Calculated properties

UPt2In (Fm-3m) by DFT-PBEsol (remark: not the ground state) => elastic stiffness c12 135.1 GPa, elastic stiffness c44 17.12 GPa, largest local magnetic moment (spin contribution) 1.502 μB, Poisson's ratio (Voigt–Reuss–Hill average) 0.428, longitudinal sound velocity vl (polycrystalline) 3.474 km s⁻¹, shear sound speed (polycrystalline) 1.229 km s⁻¹
ScHfIrCo (#216) by DFT-PBEsol => elastic stiffness c12 137.8 GPa, elastic stiffness c44 77.23 GPa, largest local magnetic moment (spin contribution) 0.886 μB, magnetocrystalline anisotropy energy (positive for an easy axis) 0.000 meV per atom, MAE per unit volume (positive for easy-axis anisotropy) 0.000 MJ/m³, local orbital moment on the most magnetic species 0.044 μB
TiFePd2 (#139) by DFT-PBEsol => elastic stiffness c12 170.3 GPa, elastic stiffness c13 141.9 GPa, elastic stiffness c33 300.7 GPa, elastic stiffness c44 112.3 GPa, largest local magnetic moment (spin contribution) 2.591 μB, Poisson's ratio (Voigt–Reuss–Hill average) 0.297
AlB2-type manganese diboride (#191) by DFT-PBEsol (remark: not the ground state) => elastic stiffness c12 177.9 GPa, elastic stiffness c13 139.8 GPa, elastic stiffness c33 426.4 GPa, elastic stiffness c44 151.9 GPa, largest local magnetic moment (spin contribution) 1.692 μB, Poisson's ratio (Voigt–Reuss–Hill average) 0.231 [experiment: ordered moment = 2.6 μB (powder, for Mn, neutron diffraction)]
CrFe2Cu (#139) by DFT-r2SCAN (remark: doubtful) => elastic stiffness c12 153.0 GPa, elastic stiffness c13 79.68 GPa, elastic stiffness c33 200.9 GPa, elastic stiffness c44 104.8 GPa, largest local magnetic moment (spin contribution) 2.997 μB, Poisson's ratio (Voigt–Reuss–Hill average) 0.255
MnCoAl (I4mm) by DFT-PBEsol => elastic stiffness c12 80.61 GPa, elastic stiffness c13 143.6 GPa, elastic stiffness c33 209.0 GPa, elastic stiffness c44 140.7 GPa, largest local magnetic moment (spin contribution) 1.994 μB, Poisson's ratio (Voigt–Reuss–Hill average) 0.264
Heusler MnCo2Si (Fm-3m) by DFT-r2SCAN => elastic stiffness c12 176.9 GPa, elastic stiffness c44 165.4 GPa, largest local magnetic moment (spin contribution) 3.168 μB, Poisson's ratio (Voigt–Reuss–Hill average) 0.269, longitudinal sound velocity vl (polycrystalline) 7.289 km s⁻¹, shear sound speed (polycrystalline) 4.095 km s⁻¹ [experiment: ordered moment = 3.57 μB (Heusler, for Mn)]
FeB2 (iron diboride) (#191) by DFT-PBEsol => elastic stiffness c12 236.0 GPa, elastic stiffness c13 225.1 GPa, elastic stiffness c33 342.6 GPa, elastic stiffness c44 142.8 GPa, largest local magnetic moment (spin contribution) 0.608 μB, Poisson's ratio (Voigt–Reuss–Hill average) 0.300
FeIr2Zn (P4/mmm) by DFT-PBEsol (remark: not the ground state) => elastic stiffness c12 107.3 GPa, elastic stiffness c13 202.5 GPa, elastic stiffness c33 329.4 GPa, elastic stiffness c44 121.6 GPa, largest local magnetic moment (spin contribution) 1.600 μB, Poisson's ratio (Voigt–Reuss–Hill average) 0.306
NiRhPdGa (F-43m) by DFT-r2SCAN => elastic stiffness c12 191.3 GPa, elastic stiffness c44 115.5 GPa, largest local magnetic moment (spin contribution) 0.828 μB, Poisson's ratio (Voigt–Reuss–Hill average) 0.378
AgCrTe2 (#166) by DFT-PBEsol => elastic stiffness c12 25.74 GPa, elastic stiffness c13 41.96 GPa, elastic stiffness c33 179.3 GPa, elastic stiffness c44 2.73 GPa, largest local magnetic moment (spin contribution) 3.012 μB, Poisson's ratio (Voigt–Reuss–Hill average) 0.398
Co3Ga (#225) by DFT-PBEsol => elastic stiffness c12 196.8 GPa, elastic stiffness c44 134.9 GPa, largest local magnetic moment (spin contribution) 1.766 μB, Poisson's ratio (Voigt–Reuss–Hill average) 0.354, longitudinal sound velocity vl (polycrystalline) 5.726 km s⁻¹, shear sound speed (polycrystalline) 2.723 km s⁻¹
FePt2Ga (#139) by DFT-PBEsol => elastic stiffness c12 204.3 GPa, elastic stiffness c13 170.6 GPa, elastic stiffness c33 302.7 GPa, elastic stiffness c44 77.99 GPa, largest local magnetic moment (spin contribution) 2.892 μB, magnetocrystalline anisotropy energy (positive for an easy axis) -0.653 meV per atom
TiIrCoAl (#216) by DFT-r2SCAN => elastic stiffness c12 158.7 GPa, elastic stiffness c44 137.0 GPa, largest local magnetic moment (spin contribution) 1.285 μB, Poisson's ratio (Voigt–Reuss–Hill average) 0.280, longitudinal sound velocity vl (polycrystalline) 5.914 km s⁻¹, shear sound speed (polycrystalline) 3.268 km s⁻¹
AgZn5 (#189) by DFT-r2SCAN (remark: doubtful) => elastic stiffness c12 53.01 GPa
bcc iron by DFT-PBEsol => elastic stiffness c12 175.0 GPa, elastic stiffness c44 128.0 GPa, largest local magnetic moment (spin contribution) 2.071 μB, Poisson's ratio (Voigt–Reuss–Hill average) 0.300, longitudinal sound velocity vl (polycrystalline) 6.530 km s⁻¹, shear sound speed (polycrystalline) 3.491 km s⁻¹ [experiment: C12 = 146.5 GPa (α, single crystal, 293 K, ultrasonic), C44 = 117.83 GPa (α, single crystal, 300 K, adiabatic), ordered moment = 2.2 μB (for Fe, neutron scattering), Poisson's ratio = 0.28 (α, bcc), longitudinal speed of sound = 5920 m/s (acoustic wave velocities), transverse speed of sound = 3.26 km/s]